{"compound": "cubic Ni4SnSiO8", "space_group": "F-43m", "system": "parallel spin configuration", "method": "DFT (PBEsol)", "atomic volume [Å³/atom]": 10.1}
{"compound": "trigonal platinum telluride (PtTe2)", "space_group": "P-3m1", "method": "revTPSS", "atomic volume [Å³/atom]": 24.7, "expt.": "volume = 24.43 Å³/atom (diffraction)"}
{"compound": "trigonal NbTi2Si2C5", "space_group": "P3m1", "method": "AM05", "atomic volume [Å³/atom]": 12.0}
{"compound": "tetragonal Ta2V2HfCr7Mo4", "space_group": "I-42m", "method": "DFT (r2SCAN)", "atomic volume [Å³/atom]": 14.1}
{"compound": "triclinic C24H12Cl6", "space_group": "P-1", "method": "r2SCAN+D3(BJ)", "remark": "doubtful: the cell isn't fully relaxed", "atomic volume [Å³/atom]": 12.6}
{"compound": "trigonal tantalum niobium tungsten carbide (TaNb6WC4)", "space_group": "P3m1", "system": "at a pressure of 8 GPa", "method": "PET-OMat-S (machine-learned potential)", "atomic volume [Å³/atom]": 13.6}
{"compound": "orthorhombic In7Sn5 intermetallic", "space_group": "Pmm2", "method": "DFT (PBEsol)", "atomic volume [Å³/atom]": 26.1}
{"compound": "monoclinic InAsO4", "space_group": "P21/c", "method": "DFT (PBEsol)", "atomic volume [Å³/atom]": 10.9}
{"compound": "rhombohedral indium molybdenum nitride (InMoN2)", "space_group": "R-3m", "method": "DFT (PBEsol)", "atomic volume [Å³/atom]": 12.7}
{"compound": "cubic Nb6MnAl intermetallic", "space_group": "Pm-3", "method": "PET-OMat-S (machine-learned potential)", "atomic volume [Å³/atom]": 17.1}
{"compound": "tetragonal Cs5AuO2Te", "space_group": "P4/mmm", "system": "[001] axis strained uniaxially by +0.75%", "method": "hybrid DFT (HSE06)", "atomic volume [Å³/atom]": 39.5}
{"compound": "La4Pd3Li", "space_group": "Pmm2", "method": "DFT (PBEsol)", "atomic volume [Å³/atom]": 25.1}
{"compound": "GeBi2S2Te2", "space_group": "Imm2", "system": "at 6 GPa", "method": "PET-MAD-S 1.6 (machine-learned potential)", "atomic volume [Å³/atom]": 26.8}
{"compound": "tetragonal lithium uranium oxide (Li4UO5)", "space_group": "I4/m", "system": "biaxially strained by +2.25% in the (001) plane", "method": "DFT (r2SCAN)", "atomic volume [Å³/atom]": 10.3}
{"compound": "tetragonal La4Ni6Pt2SiGe7", "space_group": "I-42m", "method": "DFT (PBEsol)", "atomic volume [Å³/atom]": 17.0}
{"compound": "monoclinic cadmium zirconium oxide (Cd2Zr3O8)", "space_group": "C2/m", "method": "PET-MAD-S 1.6 (machine-learned potential)", "atomic volume [Å³/atom]": 14.1}
{"compound": "rhombohedral PdGaSn intermetallic", "space_group": "R3m", "method": "PET-OMat-S (machine-learned potential)", "atomic volume [Å³/atom]": 19.7}
{"compound": "rhombohedral Ga2Al3NSb4", "space_group": "R3m", "method": "DFT (PBEsol)", "atomic volume [Å³/atom]": 25.0}
{"compound": "tetragonal Co4Ni5In intermetallic", "space_group": "P4/mmm", "method": "DFT (r2SCAN)", "atomic volume [Å³/atom]": 11.7}
{"compound": "rhombohedral MnTeS2", "space_group": "R-3m", "system": "biaxially strained by +2% in the (0001) plane", "method": "DFT (PBEsol)", "atomic volume [Å³/atom]": 19.6}
{"compound": "trigonal Ga2Al2NAs3", "space_group": "P3m1", "method": "GFN1-xTB (tight binding)", "atomic volume [Å³/atom]": 20.2}
{"compound": "tetragonal Cs2HI", "space_group": "P4/mbm", "system": "biaxially strained by -0.5% in the (001) plane", "method": "DFT (PBEsol)", "atomic volume [Å³/atom]": 40.1}
{"compound": "monoclinic Te2PtS6", "space_group": "C2/m", "system": "[010] axis strained uniaxially by +0.75%", "method": "rev-vdW-DF2", "atomic volume [Å³/atom]": 23.4}
{"compound": "Mg2AgAuO4", "space_group": "Cmmm", "method": "DFT (r2SCAN)", "atomic volume [Å³/atom]": 11.8}